First-principles data

BaRhCl6 [No. 166] | r2SCAN meta-GGA | volume per atom: 25.3 Å^3/atom
NbPt3Zn2 [No. 123] | PET-MAD-S 1.6 (machine-learned potential) | volume per atom: 15.0 Å^3/atom
Au4Si [No. 121], uniaxial [110] strain of -3% | HSE06 hybrid DFT | volume per atom: 17.9 Å^3/atom
LiBeZrAu [No. 216] | SCAN+rVV10 | volume per atom: 15.0 Å^3/atom
CaNbB4 [No. 191] | HSE06 hybrid DFT | volume per atom: 10.4 Å^3/atom
TaIr2Ga [No. 139] | r2SCAN meta-GGA | volume per atom: 15.0 Å^3/atom
Y6Pt3Al2Ga [C2] | HSE03 | volume per atom: 23.3 Å^3/atom
Ti3TaNb2W3Al3 [No. 44], +2% equibiaxial strain in (001) | PET-OMat-S+D3(BJ) (machine-learned potential) | volume per atom: 16.2 Å^3/atom
Pd2NiGe4 [No. 166] | HSE06 hybrid DFT | volume per atom: 16.3 Å^3/atom
Hg4S3Se [No. 31] | SOGGA | volume per atom: 26.0 Å^3/atom
Fr2MnCl6 [No. 225] | DFT (PBEsol) | volume per atom: 30.3 Å^3/atom
MgTiZnGa [No. 47] | DFT (PBEsol) | volume per atom: 15.7 Å^3/atom
anti-ThCr2Si2-type La2BiO2, +1.6% equibiaxial strain in (001) | HSE06 hybrid DFT | volume per atom: 24.1 Å^3/atom
AuZn5 [No. 189] | r²SCAN+SOC | volume per atom: 14.5 Å^3/atom
La6N2O2SeS3 [No. 8] | r2SCAN meta-GGA | volume per atom: 23.6 Å^3/atom
In3Ga3Sb2As3P [Cm] | HSE06 hybrid DFT | volume per atom: 27.0 Å^3/atom
ZrCu2Zn [No. 225] | optB88-vdW | volume per atom: 15.0 Å^3/atom [experiment: volume = 14.75 Å³/atom (diffraction)]
Ba6Se3TeS2 [C2/m] | r2SCAN meta-GGA | volume per atom: 36.7 Å^3/atom
α-MgSO4 | PET-OMAD-S (machine-learned potential) | volume per atom: 11.1 Å^3/atom [experiment: volume = 11.03 Å³/atom (300 K, diffraction)]
ScZn2SbSO5 [No. 1] | MACE-MPA-0+D3(BJ) (machine-learned potential) | volume per atom: 12.5 Å^3/atom
Sc3Se2Te2 [C2/m] | SevenNet-l3i5 (machine-learned potential) | volume per atom: 26.4 Å^3/atom
Co2GaGe [No. 225] | PET-OMat-S (machine-learned potential) | volume per atom: 12.2 Å^3/atom
Ag2BiAsO6 [No. 5], uniaxial [100] strain of -1.2% | DFT-LDA | volume per atom: 13.2 Å^3/atom
MgZr2Al [No. 123] | r2SCAN meta-GGA | volume per atom: 20.4 Å^3/atom